When neutral antisite Ga on the Ag sublattice (GaAg) in Mg$_{6}$Ag$_{2}$Ga [No. 164] (calculated in a cell of 36 atoms) is calculated with r2SCAN, the average DOS within approximately ±0.4 eV of the Fermi level is 0.290 states/eV per atom.
When a neutral O vacancy (Vac$_\text{O}$) (site 5 of 5) in vanadium pentoxide [No. 9] (calculated in a cell of 28 atoms) is calculated with HSE06 (remark: doubtful), the calculated max. energy gap near E$_{F}$ is 1.826 eV. When undoped V2O5 (layered bulk V2O5, Pmmn) is measured, the optical gap is 2.35 eV (optical measurement from earlier literature).
When an atomically thin sheet of Cu$_{2}$SnCl$_{6}$ [No. 146] (layer count 2) is calculated with HSE06+D3, the avg. NN distance r$_{NN}$ is 2.276 angstrom, the thickness between the outermost atoms is 9.056 angstrom and the average spacing between adjacent layers is 6.131 angstrom.
We ran MS-B86bl on the (010) surface plane of Zr$_{2}$TiIr$_{2}$In$_{3}$ [No. 38] (19.3 Å thick film) and found that its vacuum work function is 3.7 eV.
We ran r2SCAN on a N dopant on an O site (NO) (site 1 of 2) in Li$_{2}$H$_{4}$O$_{2}$BrI [No. 25] (1/8 substitution) and found that its cell spin magnetic moment is 0.999 μB and its largest single-site spin moment (m$_{max}$) is 0.613 μB.
We ran HSE06 on a Re dopant on an Ir site (ReIr) in A15 Nb$_{3}$Ir (1/8 substitution) and found that its average DOS within approximately ±0.4 eV of the Fermi level is 0.455 states/eV per atom.
We ran N12 on the (11-20) surface plane of potassium hexafluoroplatinate(V) [No. 148] (7.4 Å thick film) and found that its vacuum work function is 8.6 eV.
We ran AK13 on IGZO [No. 160] and found that its calculated max. energy gap near E$_{F}$ is 2.393 eV and its calculated electronic gap between occupied and empty levels is 2.393 eV. In the lab, InGaZnO4 (R-3m) shows a band gap of 3.27 eV (powder, optical gap).
When V$_{2}$IrCo$_{2}$ [No. 127] is calculated with r2SCAN, the average DOS within approximately ±0.4 eV of the Fermi level is 0.883 states/eV per atom.
We ran HSE12s on a Hf dopant on a Sc site (HfSc) in Sc$_{3}$Pd$_{2}$In$_{4}$ [No. 143] (1/9 substitution) and found that its average DOS within approximately ±0.4 eV of the Fermi level is 0.313 states/eV per atom.
We ran r²SCAN+SOC on Nb$_{3}$W$_{2}$Mo$_{4}$ [No. 164] (remark: doubtful: it includes the strain energy of another functional's geometry) and found that its formation energy from the elements is -0.1 eV atom⁻¹.
We ran PET-OMat-S+D3(BJ) (machine-learned potential) on V substituting for Cr in Rb2NaCrCl6 [Fm-3m] (1 in 4) and found that its energy of substitution is -0.3 eV.
We ran r2SCAN on a neutral Sr vacancy (VSr) in Ba$_{3}$SrAu$_{4}$ [No. 229] (calculated in a cell of 32 atoms) and found that its mean radial displacement of the defect's first coordination shell (positive outward) is 0.257 angstrom and its displacement d$_{max}$ of the most displaced host atom is 0.257 angstrom.
We ran PBEsol on a slab model of the (11-20) surface of TiCoAl$_{2}$ (ca. 8 Å thick, in the ordered crystal's own setting, outermost Al sites occupied by Ge) and found that its net magnetization is 0.3 μ_B/atom.
We ran r²SCAN+rVV10 on Sr2CoOsO6 [I4/m] and found that its average DOS within approximately ±0.2 eV of the Fermi level is 0.682 states/eV per atom, its spin polarisation near the Fermi level is 24.21 % and its largest single-site spin moment (m$_{max}$) is 2.792 μB.
When the (111) surface plane of YGa$_{3}$ [No. 221] (14.6 Å thick film) is calculated with PBEsol, the surface energy is 1.0 J m-2.
When an atomically thin sheet of PdZrWSe$_{6}$ [No. 8] (1-layer) is calculated with rVV10, the average DOS within approximately ±0.2 eV of the Fermi level is 0.294 states/eV per atom.
When the (001) surface plane of Sr$_{2}$SiF$_{8}$ [No. 12] (4.4 Å thick film) is calculated with PBEsol, the surface energy is 0.3 J m-2.
When the (010) surface of SrCuBiSe3 [P21/m] (6.1 Å film) is calculated with r2SCAN, the surface energy is 0.6 J m-2.
We ran r²SCANh on a neutral S vacancy (VS) (next to 3 Cd and 1 Zn) in Cd$_{3}$ZnS$_{3}$Se [No. 38] (calculated in a cell of 32 atoms) and found that its calculated max. energy gap near E$_{F}$ is 2.412 eV and its calculated electronic gap between occupied and empty levels is 2.412 eV.
We ran EAM (force field) on the (11-20) surface plane of Ag$_{2}$Cu$_{4}$Al [No. 160] (6.8 Å thick film) and found that its surface energy is 1.3 J m-2.
When the (11-20) surface plane of CoNiCu$_{4}$ [No. 156] (5.0 Å thick film) is calculated with r2SCAN, the vacuum work function is 4.4 eV.
When the (100) surface plane of U$_{2}$Ir$_{2}$In [No. 127] (11.4 Å thick film) is calculated with PBEsol, the vacuum work function is 3.2 eV.
We ran WC on Ba$_{2}$Sr$_{2}$Cu [No. 123] and found that its average DOS within approximately ±0.4 eV of the Fermi level is 0.955 states/eV per atom.
We ran HSE06 on a slab model of the (100) surface of Pd$_{7}$Cu$_{5}$ (~7 Å thick ({10-10} of the parent hexagonal lattice), outermost Cu replaced by Ni) and found that its net magnetization is 0.2 μ_B/atom.
We ran r2SCAN on LaAl$_{2}$Si$_{2}$ [No. 139] and found that its lattice parameter a is 4.145 angstrom and its lattice parameter c is 11.21 angstrom.
We ran HSE06 on an Ir dopant on a Mg site (IrMg) in akimotoite (magnesium metasilicate) (1/14 substitution) (remark: doubtful: differences from other cells or methods may come from unequal k-meshes, smearings or other settings) and found that its largest single-site spin moment (m$_{max}$) is 0.756 μB.
We ran PBEsol+D3(BJ) on the (11-20) surface of LiN3 [R-3m] (9.7 Å film) and found that its calculated E$_{g}$ (direct) is 3.546 eV.
When a neutral C interstitial in MgB2C2 [Pnnm] (60-atom cell) is calculated with PBEsol, the calculated max. energy gap near E$_{F}$ is 1.018 eV and the calculated electronic gap between occupied and empty levels is 0.000 eV.
When the (110) surface plane of Y$_{8}$FeGa$_{2}$ [No. 12] (4.8 Å thick film) is calculated with r2SCAN, the average DOS within approximately ±0.2 eV of the Fermi level is 0.959 states/eV per atom.
We ran MACE-MPA-0 (machine-learned potential) on a neutral Te vacancy (VTe) (site 5 of 5) in Ge$_{3}$Sb$_{2}$SeTe$_{5}$ [No. 8] (supercell size: 33 atoms, reference: pure elements) (remark: doubtful: it includes the strain energy of another functional's geometry) and found that its E$_{form}$ is 1.1 eV.
When a Nb dopant on a Ni site (NbNi) in L12 Ni$_{3}$Ge [No. 221] (1/24 substitution) is calculated with r²SCAN+rVV10, the energy of substitution is 0.9 eV.